Calculated properties

## tetragonal GdCu₂Si₂ (I4/mmm)
r2SCAN+rVV10 results
volume: 15.6 Å³/atom
experiment: volume 15.37 Å³/atom (diffraction)

## triclinic Cs₃CuCoO₅ (P-1)
DFT (r2SCAN) results
volume: 22.1 Å³/atom

## rhombohedral Ca₂Au₃In (R-3m)
DFT (r2SCAN) results
volume: 22.1 Å³/atom

## hexagonal K₂Mg₂TeO₆ (P6₃/mcm)
r2SCAN+rVV10 results
volume: 13.4 Å³/atom

## Zr2FeSb2 (Pmc21)
DFT (r2SCAN) results
volume: 21.6 Å³/atom

## cubic Na₆AgCl₈ (Fm-3m)
DFT (r2SCAN) results
volume: 23.2 Å³/atom

## CsCl-type TmAu (Pm-3m)
DFT-PBEsol results
volume: 21.3 Å³/atom
experiment: volume 21.80 Å³/atom (diffraction)

## tetragonal Cr₂V₂N₅ (I4/mmm)
DFT (r2SCAN) results
volume: 9.3 Å³/atom

## cubic Tl₂TeCl₆ (Fm-3m)
DFT-PBE results
volume: 31.2 Å³/atom
experiment: volume 28.68 Å³/atom (diffraction)

## tetragonal AgGaSiS₄ (I-4)
HSEsol results
volume: 20.8 Å³/atom

## tetragonal URhPtSi₂ (P4/nmm)
DFT (r2SCAN) results
volume: 17.0 Å³/atom

## trigonal La₂Mg₃Bi₄ (P-3m1)
r2SCAN+rVV10 results
volume: 33.1 Å³/atom

## tetragonal KHgF₂ (I4/mmm)
DFT (r2SCAN) results
volume: 18.1 Å³/atom

## tetragonal BaAg₂SiSe₄ (I-42m)
HSEsol results
volume: 25.4 Å³/atom

## Ba2LuSbO6 (Fm-3m), no spin
DFT (r2SCAN) results
volume: 14.6 Å³/atom

## tetragonal KNi₄Se₃ (P4/mmm)
r2SCAN+rVV10 results
volume: 17.3 Å³/atom

## trigonal HgCd₂ (P-3m1), non-spin-polarized
DFT (r2SCAN) results
volume: 23.0 Å³/atom

## antifluorite Mg2Ge (Fm-3m)
HSEsol results
volume: 21.2 Å³/atom

## tetragonal SrOs₂O₇ (I4/mmm)
DFT (r2SCAN) results
volume: 12.2 Å³/atom

## triclinic Fe₂OCl₄ (P-1)
DFT (r2SCAN) results
volume: 25.9 Å³/atom

## CdP4 (P21/c)
DFT-PBE results
volume: 21.1 Å³/atom
experiment: volume 20.67 Å³/atom (diffraction)

## monoclinic BiF₅ (C2/c)
r2SCAN+D4 results
volume: 14.2 Å³/atom
experiment: BiF5 (I4/m): volume 15.26 Å³/atom (diffraction)

## SnBr2 (Pbcn)
r2SCAN+rVV10 results
volume: 36.0 Å³/atom

## monoclinic Li₃YBr₆ (C2/c)
r2SCAN+rVV10 results
volume: 25.5 Å³/atom

## La2SnTe3 (P21/m)
HSEsol results
volume: 30.7 Å³/atom

## triclinic FeZrF₆ (P-1)
r2SCAN+U results
volume: 15.5 Å³/atom

## Cs3V2Cl9 (P63/mmc)
r2SCAN+U results
volume: 30.0 Å³/atom

## Ca3Au4 (R-3)
DFT (r2SCAN) results
volume: 23.2 Å³/atom

## monoclinic FeNi₅ (C2/m)
DFT (r2SCAN) results
volume: 10.7 Å³/atom

## TiV(BO3)2 (R-3)
DFT (r2SCAN) results
volume: 9.2 Å³/atom

## orthorhombic Lu₂AgNbO₆ (Pnnm)
DFT (r2SCAN) results
volume: 13.4 Å³/atom

## cubic K₄HfSe₄ (P-43m)
hybrid DFT (HSE06) results
volume: 37.2 Å³/atom